Calculated properties

Compound & Space group & Case & experimental value & Theory & Remark & Result \\
\hline
Mn6Co2Al7Ge & P4mm & far pair & - & PBEsol+DMFT & - & maximum dynamically screened moment of a d shell in the paramagnetic state 2.594 Bohr magnetons; largest equal-time local magnetic moment of any d shell 2.991 Bohr magnetons \\
Cs2SnCl2At2 & I4/mmm & (100) surface, 13.9 Å film & - & DFT (r2SCAN) & - & ionization energy 4.79 eV \\
Ta$_{7}$W intermetallic & Cmmm & - & - & DFT-PBEsol & - & mean atomic volume 17.4 Å^3/atom \\
CoNi2Zn & R-3m & - & - & hybrid DFT (HSE06) & - & magnetization M 0.85 μB/atom \\
MgCoGe & P4/nmm & (100) surface, 17.3 Å film & - & r²SCAN+rVV10 & - & density of states N(E) averaged over approximately E$_{F}$ ± 0.2 eV 0.672 states/eV per atom \\
ordered MgSe$_{0.125}$Te$_{0.875}$ & Pmm2 & - & - & hybrid DFT (HSE06) & - & E$_{f}$ -1.08 eV/atom \\
SrPdRuGe$_{2}$ (strontium palladium ruthenium germanide) & I$\bar{4}$m2 & - & - & r²SCAN+SOC & doubtful: it includes the strain energy of another functional's geometry & E$_{f}$ -0.65 eV/atom \\
Mg$_{2}$ZrFeRh$_{4}$ intermetallic & P4/mmm & Cd-on-Mg substitution (site 2 of 2), substituted fraction x = 1/8 & - & DFT (r2SCAN) & - & density of states N(E) averaged over approximately E$_{F}$ ± 0.4 eV 0.271 states/eV per atom; spin polarization near the Fermi level 2.44 %; net spin magnetisation per cell 17.16 Bohr magnetons; maximum spin magnetic moment on a single atom 3.500 Bohr magnetons \\
Mo$_{2}$Ir$_{5}$Pt intermetallic & Amm2 & - & - & DFT (r2SCAN) & - & density of states N(E) averaged over approximately E$_{F}$ ± 0.4 eV 0.743 states/eV per atom; enthalpy of mixing ΔH$_{mix}$ from the P63/mmc end members MoIr$_{3}$ and MoPt$_{3}$ 32.26 meV per atom \\
MoVSeTe3 & C2/m & - & - & rVV10 & - & density of states N(E) averaged over approximately E$_{F}$ ± 0.4 eV 0.642 states/eV per atom \\
La8Pt2Se2TeS3 & C2/m & - & - & PET-MAD-S 1.6 (machine-learned potential) & - & Hill-averaged shear modulus G$_{H}$ 32.67 GPa; aggregate Young's modulus Y (VRH) 84.72 GPa; ω$_{max}$(Γ) of the simulation cell 246.6 cm⁻¹; enthalpy of mixing ΔH$_{mix}$ from the Imma end members La$_{4}$PtSeS$_{2}$ and La$_{4}$PtSeTe$_{2}$ 20.16 meV per atom; Poisson's ratio (Voigt–Reuss–Hill average) 0.296; aggregate compressional wave velocity V$_{P}$ 4.019 km/s \\
Ti$_{5}$Ga$_{2}$N$_{3}$ (titanium gallium nitride) & R$\bar{3}$m & - & - & PET-OMat-S (machine-learned potential) & - & compression modulus 159 GPa \\
SnN2 & Pa-3 & - & a = 5.068 Å & hybrid DFT (HSE06) & - & a 5.060 Å; density ρ 7.523 g/cm^3; mean distance to the closest neighbouring atom 1.707 Å; separation of the closest pair of atoms 1.466 Å \\
Ti$_{3}$Fe$_{5}$RuGe$_{3}$ (titanium iron ruthenium germanide) & Imm2 & - & - & DFT (r2SCAN) & - & mean atomic volume 12.2 Å^3/atom \\
ordered Ba$_{0.5}$Ca$_{0.5}$(1 0 0) surface & P4/nmm & 14.0 Å thin film & - & DFT (LDA) & - & calculated band gap E$_{g}$ 0.00 eV \\
Ba$_{3}$Ti$_{4}$O$_{9}$ (barium titanium oxide) & R$\bar{3}$m & Cs-on-Ba substitution (12-fold site), substituted fraction x = 1/6 & - & DFT (LDA) & doubtful: it includes the strain energy of another functional's geometry & energy of substitution 2.00 eV \\
V5RuSi2 & P-4m2 & neutral Ru vacancy, 32-atom cell, from the pure elements & - & r²SCAN+rVV10 & - & energy of formation 4.00 eV \\
MnNiS$_{2}$Se$_{2}$ & Cm & - & - & vdW-DF-cx & - & calculated band gap E$_{g}$ 0.00 eV \\
Fe2Co3Pt & P-3m1 & neutral Co vacancy (11-fold site), 36-atom cell, from the pure elements & - & DFT (r2SCAN) & - & energy of formation 1.20 eV \\
Ti6Bi2N & P-3m1 & - & - & r²SCAN+rVV10+SOC & - & E$_{f}$ -0.61 eV/atom \\
SrAuZn11 & P-1 & neutral Zn vacancy (next to 1 Au, 1 Sr and 12 Zn), 26-atom cell & - & DFT (r2SCAN) & - & density of states N(E) averaged over approximately E$_{F}$ ± 0.4 eV 0.317 states/eV per atom \\
LaGa$_{3}$ intermetallic & P6$_{3}$/mmc & neutral La-on-Ga antisite, Ga-rich environment, 24 atoms per supercell & - & DFT (r2SCAN) & - & energy of formation 4.11 eV \\
PdGaAl intermetallic & I4mm & - & - & DFT-PBEsol & - & mean atomic volume 14.8 Å^3/atom \\
SrAl$_{4}$O$_{7}$ (strontium aluminum oxide) & C2/c & Sb-on-Al substitution (site 2 of 2), substituted fraction x = 1/16 & - & hybrid DFT (HSE06) & - & energy of substitution 5.92 eV \\